Calculated properties

With MACE-MPA-0+D3(BJ) (machine-learned potential), we obtain for hexagonal B2NP (P-6m2, No. 187) a volume of 11 Å³/atom.
Calculations on orthorhombic RuCuAl4 (Cmmm, No. 65) ((100)-plane biaxial strain: +2%) with LDA yield a volume of 14 Å³/atom.
With rVV10, we obtain for triclinic CuH4CoO4 (P-1, No. 2) (ε_[100] = +0.8%, uniaxial) a volume of 8 Å³/atom.
Calculations on Rb5Cl4I (P4/mmm) with PBE yield a volume of 40 Å³/atom.
With PBE, we obtain for AgBiO2 (Pmc21) (-1% biaxial strain in the (001) plane) a volume of 17 Å³/atom.
Calculations on trigonal HfVS4 (P-3m1, No. 164) ((0001)-plane biaxial strain: -2%) with PBE+D3(BJ) yield a volume of 18 Å³/atom.
With PBE, we obtain for hexagonal SnC (P63mc, No. 186) a volume of 16 Å³/atom.
Calculations on hexagonal LuPdIn (P-62m, No. 189) with PET-MAD-S 1.6 (machine-learned potential) yield a volume of 21 Å³/atom.
When unstrained SiO2 (C2/c) is measured, the volume is 11.39 Å³/atom (diffraction). With r2SCAN, we obtain for coesite (SiO2) (C2/c, No. 15) ((001)-plane biaxial strain: +1.5%) a volume of 12 Å³/atom.
Calculations on trigonal CsTlSnF6 (P3m1, No. 156) with PBEsol yield a volume of 19 Å³/atom.
With PBE, we obtain for Ti8C5 (R-3m) (at 16 GPa) a volume of 11 Å³/atom.
Experimentally, GeSe (Pnma) has a volume of 22.91 Å³/atom (diffraction). Calculations on rock-salt GeSe (Fm-3m, No. 225) with r2SCAN yield a volume of 22 Å³/atom.